MgGeO3 ilmenite, Ru_Ge, 12.5% Ru doping | HSE06 | calculated widest gap in the density of states around EF: 2.322 eV | calculated occupied-unoccupied gap: 2.322 eV | net spin magnetic moment per cell: 2 μB | maximum site-projected spin moment: 1.613 μB; vs lab value: undoped MgGeO3 (Pbca): optical gap = 5.68 eV (polycrystal, 295 K, diffuse reflectance)
GaAl3P2Sb2 (Cm), Ge substituting for P (next to 2 Al and 2 Ga), 1 in 12 | r2SCAN (remark: doubtful) | substitution energy: 1.5 eV
Ga7PAs2Sb4 (Imm2), V_Ga^0 (site 6 of 7), supercell size: 28 atoms, reference: pure elements | SevenNet-l3i5 (machine-learned potential) | formation enthalpy: 2.3 eV
Sr2IrRhO8 (C2) | LDA (remark: doubtful: it includes the strain energy of another functional's geometry) | enthalpy of formation: -1.8 eV per atom
(11-20)-oriented wurtzite MgS surface (P63mc), 18.1 Å thick film | PBEsol | calculated minimum direct band gap: 3.349 eV
(110)-oriented Ni4Si surface (I4/m), 7.7 Å thick film | HSEsol | density of electronic states g(E) within roughly 0.2 eV on either side of the Fermi level: 0.466 states/eV per atom
Pb2SnSTe2 (P-3m1), (11-20) surface, 8.8 Å film | r2SCAN | nearest-neighbor distance averaged over all atoms: 2.851 Å | film thickness measured between the outermost atomic centers: 6.929 Å | min. internuclear distance: 2.744 Å
(100)-oriented YMn2PN surface (Cmcm), 3.6 Å thick film | LDA | vacuum work function: 3.5 eV
UNi2P2 (I4/mmm), V_Ni^0, supercell size: 25 atoms, reference: pure elements | PET-OMat-S (machine-learned potential) | formation enthalpy: 0.8 eV
(11-20)-oriented RuNi surface (P3m1), 5.2 Å thick film | HSE06 | net magnetic moment μ: 1.2 μB per atom
Ta2Nb5 (R-3m) | MACE-MPA-0 (machine-learned potential) | enthalpy of formation: 0.0 eV per atom
(110)-oriented NiCu4 surface (I4/m), 11.9 Å thick film | r2SCAN+rVV10 | density of electronic states g(E) within roughly 0.2 eV on either side of the Fermi level: 0.406 states/eV per atom